DFT-r2SCAN gives a Na-on-Hf substitution in HfGeO4 (hafnium germanate) (space group C2/c, no. 15) (1 out of 4) a lattice constant a of 6.753 Å, a lattice constant b of 10.51 Å, a lattice constant c of 4.800 Å, a mean distance from the doped site to its 8 nearest neighbours of 2.442 Å and a change in volume per atom of 2.479 %. DFT-r2SCAN gives InCaSr2N (space group P4/mmm, no. 123) a lattice constant a of 5.324 Å and a lattice constant c of 4.879 Å. r2SCAN+D3(BJ) predicts that an As-on-Te substitution (next to 1 Sn, 1 Ti and 1 Zr) in SnTiZr2Te8 (space group P2/m, no. 10) (1 out of 16) has a lattice constant a of 6.540 Å, a lattice constant b of 7.981 Å, a lattice constant c of 6.902 Å, a mean distance from the doped site to its 3 nearest neighbours of 2.636 Å and a change in volume per atom of -1.902 %. DFT-HSE06 gives NaPSe3 (space group C2/m, no. 12) a lattice constant a of 11.77 Å, a lattice constant b of 8.154 Å, a lattice constant c of 6.898 Å, a density of 3.516 g/cm³, a mean distance to the nearest neighbour of 2.340 Å and a β of the conventional cell of 123.9 °. DFT-r2SCAN predicts that RuB (space group Immm) has a lattice constant a of 2.917 Å, a lattice constant b of 4.933 Å and a lattice constant c of 5.702 Å. DFT-r2SCAN gives a N-on-O substitution in VTiO3 (space group R-3, no. 148) (1 out of 24) a lattice constant a of 5.047 Å, a lattice constant c of 13.95 Å, a mean distance from the doped site to its 4 nearest neighbours of 1.981 Å and a change in volume per atom of -0.195 %. DFT-r2SCAN gives TiNbCSn (space group P-3m1, no. 164) a lattice constant a of 3.210 Å and a lattice constant c of 13.80 Å. DFT-r2SCAN gives Cu3CoTi4 (space group P4mm, no. 99) a lattice constant a of 4.312 Å and a lattice constant c of 5.952 Å. DFT-r2SCAN predicts that a La-on-Ba substitution in Sn4Pt4Ba3 (space group I-42m, no. 121) (1 out of 9) has a lattice constant a of 8.509 Å, a lattice constant c of 8.268 Å, a mean distance from the doped site to its 8 nearest neighbours of 3.301 Å and a change in volume per atom of -0.930 %. DFT-r2SCAN gives GaSnInTe3 (space group Fmm2, no. 42) (remark: doubtful: the k-mesh, or the interpolation on it, may be too coarse) a lattice constant a of 6.175 Å and a lattice constant b of 6.155 Å. DFT-r2SCAN predicts that Ir substituting for Pt in CoPtCu2 (space group P4mm) (1 in 8) has a lattice constant a of 2.685 Å, a lattice constant c of 6.890 Å, a mean distance from the doped site to its 12 nearest neighbours of 2.633 Å and a change in volume per atom of -0.162 %. DFT-r2SCAN predicts that Sn substituting for Fe (site 2 of 2) in angelellite (Fe4As2O11) (space group P-1) (1 in 8) (remark: not the ground state) has a lattice constant a of 5.094 Å, a lattice constant b of 6.541 Å, a lattice constant c of 6.682 Å, a mean distance from the doped site to its 6 nearest neighbours of 2.056 Å and a change in volume per atom of 2.065 %. DFT-r2SCAN predicts that an Au-on-Cu substitution (site 3 of 9) in Sn4Cu9AgPd2 (space group Pm, no. 6) (1 out of 18) has a lattice constant a of 4.767 Å, a lattice constant b of 4.409 Å, a lattice constant c of 11.45 Å, a mean distance from the doped site to its 12 nearest neighbours of 2.816 Å and a change in volume per atom of 1.592 %. DFT-r2SCAN predicts that As substituting for S in a sheet of Cu2VS4 (1 in 16) has a lattice constant a of 5.236 Å, a height between the outermost atoms of 3.147 Å, a mean distance from the doped site to its 3 nearest neighbours of 2.469 Å and a change in area per atom of -5.958 %. DFT-r2SCAN predicts that ZnCd5S3Se3 (space group Cm, no. 8) has a lattice constant a of 21.77 Å, a lattice constant b of 4.186 Å and a lattice constant c of 6.854 Å. DFT-r2SCAN gives Al2GaIn3P6 (space group Pm, no. 6) a lattice constant a of 5.679 Å, a lattice constant b of 4.010 Å and a lattice constant c of 12.06 Å. DFT-PBEsol predicts that Co3Si (space group P63/mmc, no. 194) has a lattice constant a of 4.890 Å and a lattice constant c of 3.903 Å. Experimentally, it has a = 4.98, c = 4.07 Å (powder). DFT-r2SCAN predicts that a Sn-on-Si substitution in ordered TiSi0.5Ge1.5 (space group C222, no. 21) (1 out of 6) has a lattice constant a of 5.007 Å, a lattice constant b of 8.574 Å, a lattice constant c of 8.749 Å, a mean distance from the doped site to its 10 nearest neighbours of 2.842 Å and a change in volume per atom of 1.940 %. DFT-r2SCAN predicts that a Sn-on-Al substitution (next to 1 As and 3 P) in ordered In0.4Al0.6P0.4As0.6 (space group Cm, no. 8) (1 out of 15) has a lattice constant a of 13.49 Å, a lattice constant b of 4.113 Å, a lattice constant c of 10.01 Å, a mean distance from the doped site to its 4 nearest neighbours of 2.632 Å and a change in volume per atom of 1.419 %. DFT-HSE06 gives KAs2 (space group C2/m) a lattice constant a of 13.17 Å, a lattice constant b of 3.646 Å, a lattice constant c of 9.017 Å, a density of 3.540 g/cm³, a mean distance to the nearest neighbour of 2.797 Å and a β of the conventional cell of 125.1 °. DFT-r2SCAN gives an In-on-Au substitution in Au2YMg (space group Fm-3m, no. 225) (1 out of 16) a lattice constant a of 6.919 Å, a mean distance from the doped site to its 8 nearest neighbours of 3.078 Å and a change in volume per atom of 1.038 %. DFT-HSE06 gives a Cu-on-Ta substitution in wolframite indium tantalate (space group P2/c, no. 13) (1 out of 4) a lattice constant a of 4.803 Å, a lattice constant b of 5.728 Å, a lattice constant c of 5.130 Å, a mean distance from the doped site to its 6 nearest neighbours of 1.898 Å and a change in volume per atom of -2.596 %. r2SCAN+D3(BJ) gives a Hf-on-Nb substitution (site 2 of 2) in Nb2TiPtS8 (space group P3m1, no. 156) (1 out of 8) a lattice constant a of 3.440 Å, a lattice constant c of 22.74 Å, a mean distance from the doped site to its 6 nearest neighbours of 2.515 Å and a change in volume per atom of 0.713 %. DFT-r2SCAN predicts that a Sb-on-Te substitution (site 1 of 6) in ordered Sn0.375Ge0.625Se0.25Te0.75 (space group Cm, no. 8) (1 out of 18) has a lattice constant a of 7.939 Å, a lattice constant b of 4.202 Å, a lattice constant c of 27.67 Å, a mean distance from the doped site to its 6 nearest neighbours of 3.082 Å and a change in volume per atom of -0.221 %. DFT-r2SCAN gives ordered Hf0.375Zr0.625N (space group R-3m, no. 166) a lattice constant a of 6.444 Å and a lattice constant c of 15.87 Å. DFT-PBEsol predicts that Fe substituting for Pt in YbPt3 (space group Pm-3m) (1 in 24) has a lattice constant a of 4.035 Å, a mean distance from the doped site to its 12 nearest neighbours of 2.825 Å and a change in volume per atom of -0.261 %. DFT-PBEsol predicts that Sn3Cu2Au (space group P63/mmc, no. 194) has a lattice constant a of 4.184 Å and a lattice constant c of 15.54 Å. DFT-r2SCAN gives Al6Co3RhRu2 (space group Pm, no. 6) a lattice constant a of 6.475 Å, a lattice constant b of 2.933 Å and a lattice constant c of 8.204 Å. DFT-r2SCAN gives a Sr-on-Ba substitution in Zn4Mg4Ba3 (space group I-42m, no. 121) (1 out of 9) a lattice constant a of 8.636 Å, a lattice constant c of 8.555 Å, a mean distance from the doped site to its 8 nearest neighbours of 3.474 Å and a change in volume per atom of -0.746 %. DFT-r2SCAN predicts that a Bi-on-Mg substitution in MoSc2MgO6 (space group R3, no. 146) (1 out of 4) has a lattice constant a of 5.333 Å, a lattice constant c of 14.26 Å, a mean distance from the doped site to its 6 nearest neighbours of 2.326 Å and a change in volume per atom of 3.695 %. DFT-HSE06 predicts that an Ag-on-Mg substitution (site 1 of 3) in Mg3SeTe2 (space group Cc, no. 9) (1 out of 18) has a lattice constant a of 7.658 Å, a lattice constant b of 13.36 Å, a lattice constant c of 7.718 Å, a mean distance from the doped site to its 4 nearest neighbours of 2.739 Å and a change in volume per atom of 0.060 %. r2SCAN+rVV10 gives a Fe-on-W substitution in 2H-tungsten diselenide (1 out of 8) a lattice constant a of 3.308 Å, a lattice constant c of 13.08 Å, a mean distance from the doped site to its 6 nearest neighbours of 2.475 Å and a change in volume per atom of -0.066 %.